Calculated properties

r²SCAN+rVV10 gives Pb2TeBr2 (R-3m, #166) (in the Pb2SeBr2 lattice) an average nearest-neighbour interatomic distance of 3.048 Å and a mean distance d_avg of the 6 nearest atoms from the Te site of 3.193 Å.
SOGGA predicts that ZrNiCuSi2 (I-4m2, #119) (-1.2% [100] uniaxial strain) has an electronic DOS in a window of about ±0.2 eV centered on the Fermi energy of 0.281 states/eV per atom, an E_strain of 1.242 meV atom⁻¹ and a tension-positive uniaxial stress of -2.294 GPa.
LDA gives Pt3S2 (R32) a formation energy per atom of -0.15 eV per atom.
PBEsol gives YW2Si2C (P4/mmm, #123) a basal-plane resistivity scaling figure of merit (ρ0λ) of 13.65 10⁻¹⁶ Ω m², a ρλ along the c-axis of 15.91 10⁻¹⁶ Ω m², a polycrystalline Poisson's ratio ν (Hill average) of 0.291, a speed of sound (longitudinal, polycrystalline) of 5.922 km s⁻¹, a transverse elastic wave velocity in the polycrystal of 3.214 km s⁻¹ and an elastic-constant Debye temperature TD of 429.6 K.
HSE06 gives HfZr2Ti6CN2 (Cm, #8) a formation energy per atom of -0.90 eV per atom.
When unstrained TiO2 (anatase, I41/amd) is measured, the smallest direct gap is 3.98 eV (experiment quoted from earlier work). LDA gives TiO2(B) (C2/m, #12) (+0.5% [010] uniaxial strain) a calculated Eg (direct) of 2.889 eV.
r²SCAN gives K2TlAsCl6 (R3, #146) (+0.8% (11-20) biaxial strain) (remark: without LO-TO splitting) a top zone-centre optical mode of 256 cm-1.
LDA gives HfNb2N (P4/nmm, #129) (remark: doubtful: the average over energy may be far from the value at the Fermi level itself, and can even change the other way) an electronic DOS in a window of about ±0.2 eV centered on the Fermi energy of 0.817 states/eV per atom.